Formula, Symmetry, Theory, Mean atomic volume [Å3/atom], experimental value
InNbO4, P2/c, HSEsol, 11.8, volume = 11.96 Å³/atom (diffraction)
BaZnP2O7, P-1, GGA-PBE, 13.8, volume = 13.01 Å³/atom (diffraction)